Al₃NP₂ (P3m1, No. 156), (0001) in-plane biaxial strain of +1.5% | SevenNet-l3i5+D3(BJ) (machine-learned potential) (remark: without LO-TO splitting) | highest phonon wavenumber at q = 0 (without LO–TO splitting): 626 cm^-1
SiGe (Pmma) | PBEsol | longest Ge–neighbour distance in the first coordination sphere: 2.442 Å
MgZnO₂ (P3m1, No. 156) | GW (G0W0 from PBE) | calculated Eg (direct): 3.415 eV [experimental value: MgZnO2 (alloy, P63mc): band gap 4.5 eV (film)]
Ge₃Hf₃N₈ (P-6, No. 174) | PBEsol (remark: doubtful: it includes the strain energy of another functional's geometry) | heat of formation: -0.73 eV atom⁻¹
Al4SnSiO10 (Amm2) | PBEsol | lowest zone-center optical phonon frequency (negative if imaginary): 144.5 cm^-1
Ga₂AlNAs₂ (P3m1, No. 156), (0001) in-plane biaxial strain of -0.75% | PET-OMAD-S (machine-learned potential) | volume per atom: 18.4 Å³/atom
Hf2Ge2SeS (P4mm) | PBE | calculated E_gap: 0.00 eV
Al₆InN₇ (R-3m, No. 166), under 6 GPa | BLYP | calculated Eg (direct): 3.727 eV
Sn₅Ge₃O₈ (Cm, No. 8) | r2SCAN+rVV10 (remark: doubtful: the cell's symmetry or starting geometry may have kept it from a lower structure) | hole effective mass (harmonic mean over directions): 1.034 mₑ
NbW (Cmmm), -0.75% uniaxial strain along [010] | optB88-vdW | density of states N(E) averaged over approximately EF ± 0.2 eV: 0.609 states/eV per atom | average band velocity magnitude at EF: 7.750 10⁵ m/s | strain energy: 0.628 meV per atom | longitudinal stress in uniaxial tension (+) or compression (−): -1.529 GPa
GaAl₃PAs₃ (Cm, No. 8), [010] axis strained uniaxially by +1.6% | SCAN (remark: doubtful) | conduction-band effective mass: 0.25 mₑ
beta-silver telluride | r²SCAN | closest interatomic contact involving silver: 2.848 Å
Ru₂Cu₃ (R-3m, No. 166), (0001) in-plane biaxial strain of -0.5% | PBEsol | density of states N(E) averaged over approximately EF ± 0.2 eV: 0.766 states/eV per atom | strain energy: 0.952 meV per atom | half-trace of the in-plane stress tensor (compression negative): -2.374 GPa
HfTa₄C₅ (tetratantalum hafnium pentacarbide) (C2/m, No. 12) | PBEsol | shortest C nearest-neighbour distance: 2.214 Å | longest C–neighbour distance in the first coordination sphere: 2.264 Å
LuAlO3 (R32) | HSEsol | calculated E_gap: 5.75 eV
Pd₃Rh (Pm-3m, No. 221) | PBE | ν_VRH: 0.341 | longitudinal sound velocity vl (polycrystalline): 4.869 km s⁻¹ | polycrystalline shear wave velocity: 2.391 km s⁻¹ | θD from the mean sound velocity: 324.0 K